Simulation summary

ScAl4P3Se3 in Pmm2 by RS-DDH -> calculated smallest direct gap 1.521 eV
Al2NP in P3m1, (0001)-plane biaxial strain: +0.5% by r2SCAN+D3(BJ) -> calculated smallest direct gap 0.320 eV
AgSnGaF6 in P3, +3% biaxial strain parallel to (0001), zero out-of-plane strain by DFT-HSE06 -> calculated smallest direct gap 5.152 eV
ferroelectric sodium nitrite by DD-PBE0 -> calculated smallest direct gap 7.359 eV [experiment: optical gap = 3.14 eV (293.15 K, optical absorption edge)]
Ga2AlPAs2 in P3m1, (0001)-plane biaxial strain: +0.75% by DFT-HSE06 -> calculated smallest direct gap 1.937 eV
thallium(I) hexafluoroarsenate in R-3, (11-20)-plane biaxial strain: -3% by DFT-r2SCAN -> calculated smallest direct gap 5.370 eV
GaAlN2 in R3m by B3LYP -> calculated smallest direct gap 4.484 eV
BeCN2 in I-42d, P = 6 GPa by DFT (LDA) -> calculated smallest direct gap 4.273 eV